hybrid DFT (HSE06) run on Cu₃LiO₆Sn₂ (C2/m, #12) finished: calculated band gap = 2.03 eV [lab value: Cu3LiO6Sn2 (C2/c): band gap = 2.2 eV (powder, diffuse reflectance at room temperature)]
DFT (r2SCAN) run on C₂Ga₂V₃ (P6₃/mmc, #194) finished: magnetic moment = 0.00 μB/atom
DFT (r2SCAN) run on BeBr₆Pt (021) surface (Cm, #8) finished: surface energy = 0.16 J/m2
DFT (r2SCAN) run on Bi₂O₁₅Zr₆ (Pc, #7) finished: magnetic moment = 0.00 μB/atom
r2SCAN+rVV10 run on RhAs (Pnma) finished: magnetic moment = 0.00 μB/atom
DFT (r2SCAN) run on Na2BaCuGaSi3 (Pmn21) finished: density = 3.54 g/cm³, energy above competing phases = 11 meV/atom, cohesive energy = 3.37 eV/atom
r2SCAN+U run on AgBCu₅Ge₅O₁₈ (P1, #1) (remark: the magnetic order is undecided) finished: largest atomic moment = 0.70 μB, magnetisation = 0.02 T, lead of parallel spins over the best other order = -18 meV per magnetic atom
r2SCANh run on Li₁₁Nb₄O₄₈ScTe₈Zr₄ (P1, #1) finished: calculated band gap with spin-orbit coupling = 2.50 eV, density = 5.15 g/cm³, energy above competing phases = 44 meV/atom